{"formula": "Ca-Mg compound Ca₅Mg", "sg": "P4/mmm", "xc": "PET-OMat-S (machine-learned potential)", "atomic volume [Å^3/atom]": 38.7}
{"formula": "CsScC₂S₆", "sg": "R-3", "case": "constrained to the CsAlC₂S₆ lattice", "xc": "HSE06", "theoretical energy gap [eV]": 1.95}
{"formula": "NiAs-type TiS", "xc": "HSE06", "remark": "without LO-TO splitting", "highest optical phonon frequency at Γ [cm-1]": 355}
{"formula": "HfSi3C4", "sg": "P-4m2", "case": "on the lattice of TiSi3C4", "xc": "r2SCAN", "lowest zone-centre optic mode frequency (negative when imaginary) [cm-1]": 121.2}
{"formula": "Hf-Cu-Rh-In compound HfCuRhIn", "sg": "F-43m", "xc": "WC", "atomic volume [Å^3/atom]": 16.4}
{"formula": "GaCl₃ (gallium chloride)", "sg": "P-1", "case": "at a pressure of 3 GPa", "xc": "HSE06+D3", "atomic volume [Å^3/atom]": 23.4, "measured": "GaCl3 (C2/m) at ambient pressure: volume 29.31 Å³/atom (diffraction)"}
{"formula": "W₃MoSe₈ (tungsten molybdenum selenide)", "sg": "P-6m2", "case": "(0001) plane strained biaxially by -1.2%", "xc": "rVV10", "atomic volume [Å^3/atom]": 21.0}
{"formula": "GaTaO₄ (gallium tantalum oxide)", "sg": "F-43m", "xc": "r2SCAN", "E_f [eV/atom]": -2.53}
{"formula": "LiAlS₂ (lithium aluminum sulfide)", "sg": "R-3m", "xc": "B1WC", "theoretical smallest direct gap [eV]": 3.467}
{"formula": "Mg₂CdO₃ (magnesium cadmium oxide)", "sg": "Immm", "xc": "r2SCAN", "atomic volume [Å^3/atom]": 10.7}
{"formula": "Cs₃TaS₂Se₂", "sg": "Fmm2", "case": "(001) plane strained biaxially by +1%", "xc": "r2SCAN", "remark": "without LO-TO splitting", "highest optical phonon frequency at Γ [cm-1]": 430}
{"formula": "Bi2SiO5", "sg": "Cmc21", "case": "+3.6% shear strain between [001] and [010]", "xc": "r²SCAN-L", "strain-induced change in total energy [meV atom⁻¹]": 2.827, "shearing stress [GPa]": 1.805}